Simulation summary

## Al3Ga2Ag2 [#2]
r2SCAN results
volume: 16.7 Å³/atom

## FeEu2SbO6 [#12]
r2SCAN+U results
volume: 12.6 Å³/atom

## beta-iron phosphate
r2SCAN+U results
volume: 16.1 Å³/atom
experiment: FePO4 (P3121): volume 13.73 Å³/atom (diffraction)

## K4MnMo4O15 [P-3]
r2SCAN+U results
volume: 15.9 Å³/atom

## Al5Cu3La2 [#72]
r2SCAN results
volume: 19.2 Å³/atom

## Mg3PdPt [Cmcm]
r2SCAN results
volume: 16.7 Å³/atom

## LuRbTe4 [#125]
r2SCAN+rVV10 results
volume: 34.2 Å³/atom

## Ti10Si7 [#162]
r2SCAN results
volume: 15.2 Å³/atom